Calculated properties

We ran Tersoff (force field) on Ge (space group Cmcm) and found that its average volume per atom is 25.0 Å^3/atom. As measured, Ge (Fd-3m) has a volume of 22.64 Å³/atom (298 K, diffraction).
When isoferroplatinum (FePt3) (-1.5% strain applied along the [110] axis) is calculated with HSE06 (remark: not the ground state), the average volume per atom is 14.6 Å^3/atom. As measured, unstrained FePt3 (Pm-3m) has a volume of 14.42 Å³/atom (diffraction).
We ran HSE06 on Ta3Nb5 (space group P4/mmm) and found that its average volume per atom is 17.9 Å^3/atom.
When cinnabar-type CdTe (space group P3121, #152) is calculated with SOGGA, the average volume per atom is 29.9 Å^3/atom. Measurements on CdTe (F-43m) find a volume of 34.01 Å³/atom (diffraction).
We ran r2SCAN on copper indium gallium selenide (Cu2InGaSe4) (space group I-4, #82) and found that its average volume per atom is 23.2 Å^3/atom.
We ran MACE-MPA-0 (machine-learned potential) on the Cr-Al compound CrAl3 (space group I4/mmm, #139) and found that its average volume per atom is 14.2 Å^3/atom.
We ran MACE-MPA-0 (machine-learned potential) on Lu3Sb2S (space group P-3m1, #164) and found that its average volume per atom is 25.1 Å^3/atom.
When strontium aluminum telluride (SrAl2Te4) (space group I422, #97) is calculated with MACE-MPA-0 (machine-learned potential), the average volume per atom is 34.3 Å^3/atom.